DFT results

At the PBEsol level, trigonal NiSr2F6 [P-3m1, #164] shows a formation energy per atom of -3.12 eV atom⁻¹.
At the HSE06 level, Al2SSeTe [P1] (P1 order with 52% unlike pairs) (remark: doubtful: it includes the strain energy of another functional's geometry) shows an energy relative to the Cm ordering of -11.88 meV atom⁻¹.
According to PBEsol, triclinic SrAsP2 [P-1, #2] has a formation energy per atom of -0.63 eV atom⁻¹.
At the rVV10 level, 1T-NbSe2 [P-3m1, #164] (-2.4% uniaxial strain along [11-20]) shows a volume of 22.3 Å³ per atom. Experimentally, unstrained NbSe2 (P-6m2) has a volume of 22.24 Å³/atom (diffraction).
According to TASK, Sr2Ca2Sb2Se [I4/mmm] (on the lattice of Ba2Ca2Sb2Se) has a calculated direct band gap of 2.221 eV.
According to SCAN, MgLaLuO4 [Aem2] (at 4 GPa) (remark: doubtful) has a hole effective mass (harmonic mean over directions) of 1.836 m_e.
According to MACE-MPA-0+D3(BJ) (machine-learned potential), rhombohedral ordered GaSe0.5S0.5 [R3m, #160] (R3m order with 50% unlike pairs) has a volume of 23.6 Å³ per atom.
According to MACE-MPA-0 (machine-learned potential), trigonal VMoTiO6 [P-31c, #163] has a B_0 of 187 GPa.
At the MACE-MPA-0 (machine-learned potential) level, cubic IrCuCs2Cl6 [Fm-3m, #225] shows a formation energy per atom of -1.14 eV atom⁻¹.
According to PBEsol+DMFT, hexagonal GaFe2C [P-6m2, #187] (-1% biaxial strain in the (10-10) plane) has a largest lasting magnetic moment of any d shell in the paramagnetic regime of 0.684 μB, a maximum instantaneous local moment of a d shell of 1.824 μB and a QP mass enhancement of 1.981.
According to SCAN, hexagonal RuZrSi [P-62m, #189] has a volume of 15.7 Å³ per atom. Measurements on RuZrSi (P-62m) find a volume of 15.78 Å³/atom (diffraction).
According to r2SCAN+D3(BJ), monoclinic TiZr2S4Se2 [Cm, #8] has a formation energy per atom of -1.66 eV atom⁻¹.
At the PBE+U level, KNi4O5F [Cmmm] shows a formation energy per atom of -1.03 eV atom⁻¹.
At the PBEsol+D3(BJ) level, thiourea phase I (CH4N2S) (remark: doubtful) shows a hole effective mass (harmonic mean over directions) of 1.599 m_e.
According to r2SCAN, Sn5STe4 [R-3m] (at 6 GPa) has a dilatation ΔV/V of -9.871 %.
At the Stillinger-Weber (force field) level, 8H-ZnS (+2.4% biaxial strain in the (11-20) plane, other dimensions held) shows a strain energy E_s of 10.75 meV atom⁻¹ and a mean in-plane stress σ_∥ (positive = tensile) of 3.475 GPa.
According to LDA, rhombohedral Ni4Ca4Si3Ge [R3, #146] has a volume of 18.2 Å³ per atom.
According to HISS, trigonal Mn3Ti9CN2 [P-3m1, #164] has a calculated VBM–CBM gap of 0.00 eV.
At the PBEsol level, wurtzite ZnTe [P6_3mc, #186] (-1.5% biaxial strain in the (11-20) plane) shows a calculated direct band gap of 1.376 eV. Measurements on ZnTe (P63mc) find a band gap of 2.3 eV (nanostructure, micro-photoluminescence of single nanowires at room temperature).
At the PBEsol level, tetragonal Ga2Fe5Ge [I4/mmm, #139] shows a mass per unit volume of 8.946 g cm⁻³, an average nearest-neighbor distance of 2.456 Å, a lattice parameter a of 5.684 Å, a lattice parameter c of 5.646 Å and an average Ga-site bond length (8 nearest neighbors) of 2.456 Å.
According to N12, VCuCd2 [P4/mmm] (remark: not the ground state) has a net magnetization of 0.49 μB per atom.
According to optB86b-vdW, tetragonal GaFeLa2C [P4/mmm, #123] has a net magnetization of 0.10 μB per atom.
At the PET-OMat-S (machine-learned potential) level, tetragonal CoRh2Si [I4/mmm, #139] shows a lowest q = 0 optical phonon frequency ν_opt (minus sign if imaginary) of 112.6 cm^-1.
According to PET-OMat-S (machine-learned potential), Ni5Ge [C2/m] (+2% biaxial strain in the (100) plane) has a volume of 11.4 Å³ per atom.